DFT results

At the DFT-HSE06 level, the (101) surface plane of Zn2PdZr2 in P4/mbm, no. 127 (slab thickness = 10.0 Å) shows a DOS within ~0.2 eV of E_F of 0.562 states/eV per atom.
At the DFT-r2SCAN level, neutral V_Mo in Mo3Hf2Si in P63/mmc, no. 194 (36-atom simulation cell) shows a DOS within ~0.4 eV of E_F of 0.714 states/eV per atom.
According to Hartree-Fock, Mn_Lu in lutetium pyrosilicate in C2/m, no. 12 (1 of 6 replaced) has a calculated maximum bandgap in the neighbourhood of the Fermi energy of 14.09 eV and a calculated gap between the highest occupied and lowest unoccupied levels of 14.09 eV. When undoped Lu2Si2O7 (C2/m) is measured, the optical gap is 7.15 eV (10 K, exciton peak in synchrotron VUV luminescence excitation).
According to DFT-HSE06, a thin film exposing the (10-10) face of GaSc3 (roughly 11 Å in thickness, outermost Sc sites occupied by Mg) has a work function φ of 3.42 eV.
At the DFT-PBEsol level, O_N (next to 1 Hf and 5 Zr) in ordered Hf0.6Zr0.4N in I4/mmm, no. 139 (1 of 25 replaced) shows a substitution energy of -1.32 eV.
At the DFT-r2SCAN level, Cu2Ru6Ti7Ta in C2/m, no. 12 (large pair separation) shows a DOS within ~0.4 eV of E_F of 0.531 states/eV per atom and a pairwise interaction energy ΔE_int (positive = repulsive) of 0.142 eV.
According to DFT (LDA), an atomically thin sheet of ZnLiCl3 has an ionization energy of 7.99 eV.
At the DFT-PBEsol level, Sr_Y (15-fold site) in Y5As3 in P63/mcm, no. 193 (1 of 20 replaced) shows a DOS within ~0.4 eV of E_F of 0.732 states/eV per atom.
At the optB86b-vdW level, an atomically thin sheet of InSb3S2Te4 in P1, no. 1 (2 layers thick) shows an ionization energy of 5.45 eV.
According to DFT-r2SCAN, Ga3MgCa in I-4m2, no. 119 has an a of 4.257 Å, a c-axis lattice parameter of 11.38 Å, a volumetric mass density of 4.407 g/cc, a mean nearest-neighbour (NN) spacing of 2.703 Å and a shortest interatomic distance d_min of 2.459 Å.
At the DFT-PBEsol level, neutral V_Y (site 1 of 5) in ScY12La3 in P4/mmm, no. 123 (32-atom simulation cell) shows a DOS within ~0.4 eV of E_F of 1.613 states/eV per atom.
According to DFT-r2SCAN, neutral Pd_Ca (16-fold site) in Ag2Pd7Ca3 in C2/m, no. 12 (36-atom simulation cell) has a mean radial shift ⟨Δr⟩ of the defect's first neighbours (negative if inward) of -0.091 Å and a displacement d_max of the most displaced host atom of 0.763 Å.
At the DFT-r2SCAN level, Sn substituting for Ge (6-fold site) in Ta10Ge7 in P-31m (1 in 14) shows a DOS within ~0.4 eV of E_F of 0.458 states/eV per atom.
At the DFT-r2SCAN level, a neutral O vacancy (site 2 of 2) in IrAl2O6 in P42/mnm (36-atom cell) shows a mean radial shift ⟨Δr⟩ of the defect's first neighbours (negative if inward) of 0.196 Å and a displacement d_max of the most displaced host atom of 0.291 Å.
At the DFT-HSE06 level, an atomically thin sheet of InAuTe2 shows a conduction band minimum below the vacuum level of 3.68 eV.
According to DFT-HSE06, Cr_V in Ru2VSi in P4/mmm, no. 123 (1 of 8 replaced) (remark: doubtful: the cells may be in different spin or electronic states, so their differences needn't come from the stated change) has a substitution energy of 0.04 eV.
At the BEEF-vdW level, a neutral Co vacancy (site 6 of 7) in V3Co13 in Amm2 (32-atom cell, V-rich) (remark: doubtful: it includes the strain energy of another functional's geometry) shows a formation energy E_f of 1.58 eV.
At the DFT-PBEsol level, a neutral As vacancy (3-fold site) in Ba2Cd2As3 in C2/m (42-atom cell, from the pure elements) (remark: doubtful) shows a formation energy E_f of 1.96 eV.
At the DFT-HSE06 level, the (100) surface plane of Rh5Ti in Cmmm, no. 65 (slab thickness = 3.8 Å) shows a DOS within ~0.2 eV of E_F of 1.022 states/eV per atom.
According to DFT (LDA), the (110) surface of InAl5 in P4/mmm (8.3 Å film) has a work function φ of 4.39 eV.
At the r2SCAN+D3(BJ) level, a sheet of HfTa2Te6 in C2/m (2 layers) shows a DOS within ~0.2 eV of E_F of 0.568 states/eV per atom.
At the optB88-vdW level, As_Ge (4-fold site) in IrTi2Ge2 in C2/m, no. 12 (1 of 12 replaced) shows a DOS within ~0.4 eV of E_F of 0.651 states/eV per atom.
At the DFT (LDA) level, Zn_N in silver tetracyanoborate in P-43m, no. 215 (1 of 16 replaced) shows a total spin moment per cell of 1 μB and a largest local spin magnetic moment μ_spin of 1.416 μB.
At the vdW-DF-cx level, the (010) surface plane of Al4RuMo in Cmmm, no. 65 (slab thickness = 4.2 Å) shows a DOS within ~0.2 eV of E_F of 0.164 states/eV per atom.
At the DFT-HSE06 level, the (010) surface of Mg2HgS3 in Fdd2 (12.1 Å film) shows a conduction band minimum below the vacuum level of 3.83 eV.
At the DFT-r2SCAN level, a neutral Zn vacancy in CaZr2Zn6 in P6/mmm (27-atom cell) (remark: doubtful: the cell's symmetry or starting geometry may have kept it from a lower structure) shows a mean radial shift ⟨Δr⟩ of the defect's first neighbours (negative if inward) of 0.042 Å and a displacement d_max of the most displaced host atom of 0.365 Å.
According to DFT (LDA), the (100) surface plane of PdBaSiGe2 in I4mm, no. 107 (slab thickness = 9.0 Å) has a work function φ of 3.85 eV.
At the SCAN+rVV10 level, Sr2TeSeV4O16 in C2/m (remark: doubtful: the cell and its end members may not have kept one structure) shows an excess enthalpy over a mechanical mixture of C2/m SrTeV2O8 and C2/m SrSeV2O8 of 2.886 meV atom⁻¹.
At the PET-MAD-S 1.6 (machine-learned potential) level, AuNb4 in C2/m, no. 12 shows an atomic volume of 18.0 Å3/atom.
At the DFT-r2SCAN level, the (100) surface of RbBa2TaO5 in Immm (8.1 Å film) shows a calculated bandgap energy of 2.86 eV.
According to DFT-r2SCAN, neutral V_Al in AlCuPt2 in Pmmm, no. 47 (32-atom simulation cell) has a DOS within ~0.4 eV of E_F of 0.299 states/eV per atom.
According to r2SCAN+SOC, InAuPt2La3Mg2 in Amm2, no. 38 (remark: doubtful: it includes the strain energy of another functional's geometry) has a formation energy from the elements of -0.93 eV per atom.